compound & symmetry & case & functional & result & observed \\
\hline
CoSnF8 & P-1 & element: Li & r2SCAN+U & average binding energy E_b of Li in the voids of the host lattice 6.95 eV/atom; average Li intercalation voltage 6.95 V; relative volume change on filling with lithium 25.7 %; moles of Li atoms taken up per mole of host formula units 1; E_hull of the Li-filled phase (that phase excluded from the hull) 18 meV atom⁻¹ & - \\
SbSCl9 & C2/m & - & r2SCAN+D4 & atomic volume 29.1 A^3/atom & - \\
CsBiBr6 & R-3, #148 & - & HSE06 & calculated E_g 0.84 eV & - \\
Li2Si2O5 & Ccc2, #37 & - & r2SCAN+U+rVV10 & net spin moment 0.00 μB/atom & - \\
Y3AlC & Pm-3m, #221 & - & r2SCAN+rVV10 & ΔH_f -0.54 eV/atom & - \\
Ba2AuAs & Fm-3m, #225 & - & r2SCAN+rVV10 & mass density 7.31 g/cm³; energy of cohesion 3.97 eV/atom & - \\
OsBP5 & Pc & - & r2SCAN & mass density 5.83 g/cm³; E_hull (compound itself excluded from the hull) 83 meV atom⁻¹; energy of cohesion 4.85 eV/atom & - \\
NdThGeP & I41md & - & r2SCAN+rVV10 & atomic volume 26.6 A^3/atom & - \\
Cs3PdPb5Te & P21/m, #11 & - & r2SCAN+rVV10 & ħω_p (minimum over directions) 0.09 eV; largest principal plasma frequency 3.07 eV; r.m.s. velocity on the Fermi surface 4.87 10⁵ m/s; electron mean free path–resistivity product λρ_0 109.3 10⁻¹⁶ Ω m²; ρ_0λ along the optimal transport axis 39.4 10⁻¹⁶ Ω m²; spin polarization P of the electric current (P < 0 for minority spin) 0.0 % & - \\
GdScWO6 & P-31c, #163 & - & r2SCAN+U & mass density 6.82 g/cm³ & - \\
CaRu4O8 & I4/m, #87 & - & r2SCAN & ΔH_f -1.42 eV/atom & - \\
CsPd2P2 & Cmcm, #63 & - & r2SCAN+rVV10 & mass density 5.57 g/cm³; E_hull (compound itself excluded from the hull) -7 meV atom⁻¹; energy of cohesion 3.95 eV/atom; Fermi-level density of states 0.28 per eV per atom & - \\
RbPaSe3 & Pm-3m & - & r2SCAN+rVV10 & mass density 5.61 g/cm³; E_hull (compound itself excluded from the hull) -17 meV atom⁻¹; energy of cohesion 4.74 eV/atom & - \\
SnIF & Pnma, #62 & - & r2SCAN+rVV10 & ΔH_f -1.47 eV/atom & - \\
TlAlF4 & I4/mcm, #140 & - & HSE06 & calculated E_g 5.42 eV & - \\
Rb2LiCrBr6 & P-3m1, #164 & - & r2SCAN+rVV10 & net spin moment 0.00 μB/atom & - \\
Na12Cu3Se8 & I-4m2, #119 & - & r2SCAN+rVV10 & net spin moment 0.04 μB/atom & - \\
Cs3Ge5H & P63/mmc, #194 & - & r2SCAN+rVV10 & net spin moment 0.00 μB/atom & - \\
arsenopyrite-type RuSbS & - & - & r2SCAN & mass density 7.63 g/cm³; E_hull (compound itself excluded from the hull) -40 meV atom⁻¹; energy of cohesion 4.47 eV/atom & density 7.76 g/cm³ (arsenopyrite type, 298 K, X-ray density) \\
double perovskite Sr2InTaO6 & - & - & DD-r2SCANH with spin-orbit coupling & calculated E_g 6.92 eV & band gap 3.84 eV (powder, diffuse reflectance) \\
Zr3O & Im-3, #204 & - & PBE & atomic volume 18.8 A^3/atom & Zr3O (R-3c): volume 17.83 Å³/atom (diffraction) \\
GdBe2GeSi & I4mm, #107 & - & r2SCAN & highest magnetic moment on any atom 7.09 μB; magnetization 0.00 T; absolute DOS spin polarization at E_F 0.0 %; E(lowest non-FM order) − E(FM) -27 meV per magnetic atom & - \\
RbNiO2 & Cmcm & - & r2SCAN & ΔH_f -1.32 eV/atom & - \\
Cs2Pd3Se4 & Fmmm, #69 & - & r2SCAN+rVV10 & net spin moment 0.00 μB/atom & - \\